| formula | symmetry | system | measured | method | remark | result |
|---|---|---|---|---|---|---|
| BiCs2S3SeY | No. 6 | - | - | r²SCAN | - | lowest optical phonon at the zone centre (negative if imaginary) 29.42 cm⁻¹; mean electronic relative permittivity 5.734; long-wavelength refractive index (mean over directions) 2.395 |
| AlCuInLiTe4 | No. 82 | - | - | HSE | - | formation energy -0.6 eV/atom |
| CuGaLaNi | No. 160 | - | - | rev-vdW-DF2 | - | computed band gap 0.0 eV |
| monoclinic Ag2CO3 | - | (010) in-plane biaxial strain of -0.75% | - | r²SCAN | - | longest distance from O to its first shell of neighbours 1.295 Å; strain normal to the (010) plane 0.645 % |
| Ga2S2Se | No. 8 | - | - | HSE | - | density 3.650 g/cm³; mean distance to the nearest neighbour 2.280 Å; lattice constant a 16.70 Å; lattice constant b 3.740 Å; lattice constant c 9.012 Å; β of the conventional cell 114.0 ° |
| orthorhombic LaO4Ta | - | (100) in-plane biaxial strain of -1.5% | - | GGA-PBEsol | - | lowest optical phonon at the zone centre (negative if imaginary) 41.86 cm⁻¹ |
| zinc-blende ZnSe | F-43m | +1.5% uniaxial strain along [110] | unstrained ZnSe (F-43m): volume = 22.76 Å³/atom (diffraction) | LDA+U | - | volume 21 Å³/atom |
| As4Mg3Na2Rb2Zn | No. 42 | - | - | vdW-DF2 | doubtful: the gap is so narrow that the bands may be inverted | electron effective mass 0.07 m_e |
| ZnAl2HfN4 | I-42m | - | - | GGA-PBEsol | - | static dielectric constant 10 |
| H2HgNCl | Pmma | +1% uniaxial strain along [010] | - | DFT-LDA | - | lowest optical phonon at the zone centre (negative if imaginary) 46.21 cm⁻¹ |
| F6KOs | No. 166 | - | - | HSE | - | computed band gap 3.6 eV |
| GeTi7 | No. 200 | - | - | rVV10 | - | volume 17 Å³/atom |
| Ge2TaTi3 | No. 107 | - | - | PET-OMAD-S (machine-learned potential) | - | elastic constant C44 62.53 GPa; Poisson's ratio (Hill average) 0.332; longitudinal speed of sound in a polycrystal 5.150 km/s; transverse speed of sound in a polycrystal 2.582 km/s; elastic Debye temperature 343.6 K |
| C3HfZr2 | No. 156 | +1.6% (0001) biaxial strain, out-of-plane dimension fixed | - | RS-DDH | - | computed band gap 0.8 eV |
| CHfN2V3 | No. 44 | - | - | HSE03+SOC | - | computed band gap 0.0 eV |
| Ge2PdYZn | No. 119 | lattice fixed to that of YPdZnSi2 | - | GGA-PBEsol | - | resistivity times mean free path, ρλ (along c) 22.99 10⁻¹⁶ Ω m² |
| Ta2NbMo2Rh | I4/mmm | - | - | GGA-PBEsol | - | volume 16 Å³/atom |
| MgTaN2 | R-3m | - | - | PET-OMat-S (machine-learned potential) | - | elastic constant C44 115.5 GPa; Poisson's ratio (Hill average) 0.232; longitudinal speed of sound in a polycrystal 6.544 km/s; transverse speed of sound in a polycrystal 3.866 km/s; elastic Debye temperature 581.2 K |
| HKO | No. 36 | - | - | GGA-PBEsol | without LO-TO splitting | highest zone-center phonon 3236 cm-1 |
| Ti2Ir3RhSn2 | C222 | - | - | r2SCAN+SOC | - | volume 16 Å³/atom |
| ClSbSe | No. 156 | - | - | HSE06+D3(BJ) | - | computed smallest direct gap 1.405 eV |
| NbTaZr | No. 107 | - | - | PET-OMat-S (machine-learned potential) | - | bulk modulus 126 GPa |
| AlInIr2 | No. 123 | - | - | AM05 | - | volume 15 Å³/atom |
| Ca2MgO3 | No. 164 | - | - | GGA-PBEsol | - | hole mass (harmonic mean over directions) 0.891 m_e; shear modulus (Hill average) 80.78 GPa; Young's modulus (Hill average) 199.4 GPa; elastic constant C11 225.4 GPa; elastic constant C12 78.96 GPa |
| HfS3Te3Zr2 | No. 8 | - | - | DFT-LDA | - | computed band gap 0.0 eV |
| Ge7SiSn4 | No. 156 | -3% (0001) biaxial strain, out-of-plane dimension fixed | - | WC | doubtful | density of states within about 0.4 eV of the Fermi level 0.171 states/eV per atom |
| NbW4 | No. 2 | - | - | BEEF-vdW | - | density of states within about 0.4 eV of the Fermi level 0.428 states/eV per atom |
| Bi4Se3O4 | Amm2 | - | - | r²SCAN | - | formation energy -0.9 eV/atom |
| CdH5KNa2 | No. 71 | - | - | PET-OMat-S (machine-learned potential) | - | lowest optical phonon at the zone centre (negative if imaginary) 70.19 cm⁻¹ |
| Ga2In2PSb3 | No. 8 | under an applied pressure of 4.5 GPa | - | OFR2 | - | computed smallest direct gap 0.475 eV |
| MoO8PbSrW | No. 82 | - | - | HSE | - | computed band gap 4.5 eV |
| Ag5AuIn2 | No. 139 | - | - | r²SCAN | - | resistivity from phonons at 300 K (in the basal plane) 7.061 μΩ cm; resistivity from phonons at 300 K (along c) 6.864 μΩ cm; electron-phonon coupling constant λ 0.399; electrons' mean free path at 300 K 14.46 nm |